{"compound": "orthorhombic Ti3HfCN3", "space_group": "Amm2, no. 38", "system": "+1.5% biaxial strain in the (100) plane", "method": "GFN1-xTB (tight binding)", "strain energy [meV per atom]": 5.592, "average of the two in-plane principal stresses (tension taken as positive) [GPa]": 5.780}
{"compound": "trigonal SnGe3", "space_group": "P-3m1, no. 164", "system": "+1.6% biaxial strain in the (0001) plane", "method": "PET-OMat-S (machine-learned potential)", "frequency of the lowest Γ-point optical mode (negative values denote imaginary frequencies) [1/cm]": 29.56}
{"compound": "monoclinic Pb6S5Se", "space_group": "C2/m, no. 12", "method": "r2SCAN", "remark": "doubtful", "effective mass of electrons [m0]": 0.17}
{"compound": "trigonal MgGe2ZnO4", "space_group": "P3m1, no. 156", "method": "SevenNet-0 (machine-learned potential)", "mean atomic volume [Å^3/atom]": 14}
{"compound": "2H delafossite AuAlO2", "method": "PBEsol", "mean atomic volume [Å^3/atom]": 11}
{"compound": "trigonal GeSi5C6", "space_group": "P31m, no. 157", "system": "+0.5% biaxial strain in the (10-10) plane", "method": "HSE06", "theoretical band gap E_g [eV]": 3.2}
{"compound": "hexagonal TiSnO4", "space_group": "P63mc, no. 186", "method": "SCAN", "theoretical E_g (direct) [eV]": 4.460}
{"compound": "tetragonal LaMn2Si2", "space_group": "I4/mmm, no. 139", "method": "PBE", "average DOS within approximately ±0.2 eV of the Fermi level [states/eV per atom]": 0.616, "spin polarisation of the electronic states near the Fermi level [%]": -14.23, "largest atomic spin magnetic moment [μB]": 1.936, "measured": "ordered moment = 2.74 μB (for Mn, 4.2 K, neutron powder diffraction)"}
{"compound": "cubic MnFeNi6", "space_group": "Fm-3m, no. 225", "method": "MEAM (force field)", "remark": "without LO-TO splitting", "top zone-centre optical mode [1/cm]": 312}
{"compound": "orthorhombic SnSi2Ge3", "space_group": "Imm2, no. 44", "method": "SevenNet-0 (machine-learned potential)", "arithmetic mean of the Voigt and Reuss shear moduli [GPa]": 18.78, "Young's modulus E in the Hill approximation [GPa]": 50.71}
{"compound": "Sc4InN5", "space_group": "R-3m", "method": "MACE-MPA-0 (machine-learned potential)", "arithmetic mean of the Voigt and Reuss shear moduli [GPa]": 127.4, "Young's modulus E in the Hill approximation [GPa]": 310.3, "C11 [GPa]": 391.4, "C12 [GPa]": 104.0, "C13 [GPa]": 82.13, "C33 [GPa]": 337.4}
{"compound": "rhombohedral Mg2SnSiO6", "space_group": "R3, no. 146", "system": "on the lattice of Mg2GeSiO6", "method": "HSE03", "theoretical E_g (direct) [eV]": 5.717}
{"compound": "monoclinic Pb3Ti2SnO9", "space_group": "Cm, no. 8", "method": "WC", "remark": "doubtful: it includes the strain energy of another functional's geometry", "ΔH_f [eV/atom]": -2.0}
{"compound": "La2Ir2I", "space_group": "P63/mmc", "method": "r2SCAN+rVV10", "theoretical band gap E_g [eV]": 0.0}
{"compound": "rhombohedral Mg2GeZn2O5", "space_group": "R3m, no. 160", "method": "MACE-MPA-0 (machine-learned potential)", "remark": "without LO-TO splitting", "top zone-centre optical mode [1/cm]": 581}
{"compound": "tetragonal Ag2HgV2O7", "space_group": "P-421m, no. 113", "method": "PBE+U", "theoretical band gap on the k-point mesh, which may exceed the true gap (0 if below 0.1 eV) [eV]": 1.30}